TiW2Ru5Al2 (space group P4/mmm, #123) by r2SCAN meta-GGA → V/N 14.1 Å³/atom
ordered In0.5Al0.5P (space group P3m1, #156), under uniaxial strain of -0.75% in the [0001] direction by GFN1-xTB (tight binding) → V/N 23.7 Å³/atom
SrRu2O6 (space group P-31m, #162), biaxially strained by -1.5% in the (0001) plane by PET-MAD-S 1.6+D3(BJ) (machine-learned potential) → V/N 13.3 Å³/atom
Ag2HgSiOTe3 (space group Cm, #8) by r2SCAN meta-GGA → V/N 28.4 Å³/atom
Pt3Al (space group Pm-3m), +1.6% biaxial strain in the (110) plane by HISS+SOC → V/N 14.7 Å³/atom
LaAl2Si2 (space group P-3m1, #164), biaxially strained by +1% in the (0001) plane by PBEsol+D3 → V/N 21.1 Å³/atom
MgSiAs2 (space group Pna2_1, #33) by optB88-vdW → V/N 24.5 Å³/atom
wurtzite MgTe (space group P63mc) by LAK → V/N 34.7 Å³/atom; vs measured: volume 33.00 Å³/atom (diffraction)